Calculated properties

Calculations on Zn5Au in P-62m with vdW-DF-C09 yield a mean atomic volume of 14 Å^3/atom. Calculations on MnSi2 in I4/mcm with OFR2 yield a mean atomic volume of 12 Å^3/atom. Calculations on Sr2Cu3O5 in Cmmm with PET-OMat-S (machine-learned potential) yield a mean atomic volume of 14 Å^3/atom. With DFT (PBEsol), we obtain for FrAsN2 in Fd-3m a mean atomic volume of 17 Å^3/atom. Calculations on CsRb2ScP2O8 in P-3m1 with SevenNet-l3i5 (machine-learned potential) yield a mean atomic volume of 16 Å^3/atom. With rigid-ion Morse (force field), we obtain for ZnMg2O3 in P4/nmm a mean atomic volume of 9 Å^3/atom. With r2SCAN meta-GGA, we obtain for Ta2Sn2O7 in C2/m a mean atomic volume of 14 Å^3/atom. When Ta2Sn2O7 (Fd-3m) is measured, the volume is 13.04 Å³/atom (diffraction). With PET-OMat-S (machine-learned potential), we obtain for Ga2AlBSb4 in P3m1 a mean atomic volume of 27 Å^3/atom. With DFT (PBEsol), we obtain for K4H3F in I4/mmm (3 GPa) a mean atomic volume of 18 Å^3/atom. Calculations on CoPtSi2 in Pmc21 with vdW-DF-cx yield a mean atomic volume of 13 Å^3/atom. Calculations on NaInS2 in P3m1 with HSEsol yield a mean atomic volume of 23 Å^3/atom. Experimentally, NaInS2 (R-3m) has a volume of 20.76 Å³/atom (diffraction). Calculations on Ag2BaS2 in P-3m1 with DFT-LDA yield a mean atomic volume of 22 Å^3/atom. Measurements on it find a volume of 23.97 Å³/atom (diffraction).